Calculated properties

Crystal; Space group; Case; experiment; Method; Remark; Result
monoclinic BaCaMg4P4; P2/m, #10; +3% (100) biaxial strain, out-of-plane dimension fixed; -; GGA-PBEsol; -; "reciprocal of the direction-averaged inverse hole effective mass 0.323 m0; strain energy per atom 17.24 meV atom⁻¹; mean in-plane stress (negative in compression) 3.804 GPa"
Ba2TiNbO6; P4/mmm; at 7.5 GPa; -; r²SCAN; -; density of electronic states g(E) within roughly 0.2 eV on either side of the Fermi level 0.189 states/eV per atom
hexagonal CdTe; -; B4-type starting model; CdTe (F-43m): volume 34.01 Å³/atom (diffraction); GGA-PBEsol; -; V/N 34.3 Å3/atom
monoclinic SnSi2O6; C2, #5; -; -; SevenNet-l3i5 (machine-learned potential); -; V/N 14.8 Å3/atom
HfZrTi2N4; R3m; +1% biaxial strain in the (0001) plane; -; PET-OMAD-S (machine-learned potential); -; V/N 10.6 Å3/atom
orthorhombic MgPtMnO4; Imma, #74; ferromagnetic; -; r²SCAN; doubtful: it includes the strain energy of another functional's geometry; heat of formation -1.69 eV per atom
orthorhombic ordered Sn0.5Ge0.5O2; Pmn21, #31; +1% [100] uniaxial strain; -; GGA-PBE; -; V/N 11.1 Å3/atom
tetragonal NaTaSO2; P4/mmm, #123; (110) biaxial strain, ε = +1%; -; GGA-PBE; -; calculated Eg 1.42 eV